Computed values

CaCrAs in P4/nmm, No. 129; r²SCAN; bulk modulus B: 62 GPa
DyPtAu in P-62m, No. 189; r²SCAN; bulk modulus B: 129 GPa
BaMn2SbP in I4mm; r²SCAN; bulk modulus B: 47 GPa
Fe5OsAl2 in P-4m2, No. 115; r²SCAN; bulk modulus B: 180 GPa
Bi2O3 in P63, No. 173; r²SCAN; bulk modulus B: 10 GPa [measured: Bi2O3 (alpha, monoclinic, P21/c): bulk modulus 85.4 GPa (powder, 300 K, high-pressure synchrotron XRD)]
Ca3(BO3)2 in R-3c; r²SCAN; bulk modulus B: 97 GPa
SrSn2 in R-3m, No. 166; GGA-PBEsol; bulk modulus B: 38 GPa
ScPtAs in Pnma, No. 62; r2SCAN+rVV10; bulk modulus B: 153 GPa
LuYVMnC3 in Cm, No. 8; r²SCAN; bulk modulus B: 130 GPa
copper metaborate CuB2O4; r2SCAN+U+rVV10; bulk modulus B: 194 GPa
Cu3In3Ga2P2S6 in Cm, No. 8; r2SCAN+rVV10; bulk modulus B: 79 GPa
Cu4Nb3WO12 in R-3, No. 148; r²SCAN; bulk modulus B: 231 GPa